First-principles data

When trigonal Mg3Sb2 (under an applied pressure of 3 GPa) is calculated with revPBE, the volume is 26 Å³ per atom. Experimentally, Mg3Sb2 (P-3m1) at ambient pressure has a volume of 26.18 Å³/atom (diffraction). We ran DFT-PBE on Ir3V (Pm-3m) and found that its volume is 14 Å³ per atom. Experimentally, it has a volume of 13.83 Å³/atom (diffraction). We ran DFT-PBEsol on AuAg (P4/mmm) and found that its bulk modulus is 147 GPa. We ran DFT (r2SCAN) on AlB2-type MgB2 (under an applied pressure of 20 GPa) and found that its resistivity times mean free path, ρλ (in the basal plane) is 8.050 10⁻¹⁶ Ω m² and its resistivity times mean free path, ρλ (along c) is 9.421 10⁻¹⁶ Ω m². We ran DFT-PBEsol on LiGa (Fd-3m) (-2% biaxial strain in the (001) plane) (remark: doubtful) and found that its resistivity at 300 K is 37 μΩ cm. When ceria (CeO2) (Fm-3m) ((001)-plane biaxial strain: +2%) is calculated with DFT (r2SCAN) (remark: without LO-TO splitting), the top optical phonon is 448 cm⁻¹. In the lab, unstrained CeO2 (cubic fluorite, Fm-3m) shows a highest zone-centre phonon of 464 cm⁻¹ (ceramic, 300 K, Raman scattering). We ran PET-OMat-S+D3(BJ) (machine-learned potential) on zinc-blende InP (F-43m) (-0.75% biaxial strain in the (001) plane) and found that its mean lattice thermal conductivity at 300 K is 65.06 W/(m K), its lattice thermal conductivity across the c axis at 300 K is 63.12 W/(m K), its lattice thermal conductivity along the c axis at 300 K is 68.92 W/(m K) and its mean lattice thermal conductivity at 300 K with a single isotope of each element is 65.70 W/(m K). Experiment gives unstrained InP (zincblende, F-43m) a thermal conductivity of 0.7 W/(cm K), or 70 W/(m K) (300 K) and a thermal conductivity of 68 W/(m K) (298 K). When TaNaN2 (R-3m) is calculated with rev-vdW-DF2 (remark: doubtful), the hole mass (harmonic mean over directions) is 0.374 m_e. When WMoCV (P3m1) is calculated with DFT (r2SCAN), the density of states within about 0.2 eV of the Fermi level is 0.931 states/eV per atom, the mean Fermi velocity is 2.701 10⁵ m/s, the Drude plasma energy (mean over directions) is 4.319 eV, the Drude plasma energy (in the basal plane) is 5.170 eV, the Drude plasma energy (along c) is 1.585 eV and the resistivity times mean free path, ρλ (mean over directions) is 9.206 10⁻¹⁶ Ω m². When L12 Pt3Sn (Pm-3m) (at 8 GPa) is calculated with DFT-PBE, the density of states within about 0.2 eV of the Fermi level is 0.294 states/eV per atom and the mean Fermi velocity is 3.089 10⁵ m/s. We ran TASK on AlAs and found that its hole mass (harmonic mean over directions) is 0.300 m_e. When Al is calculated with EAM (force field), the volume is 17 Å³ per atom. Experiment gives Al (Fm-3m) a volume of 16.41 Å³/atom (diffraction).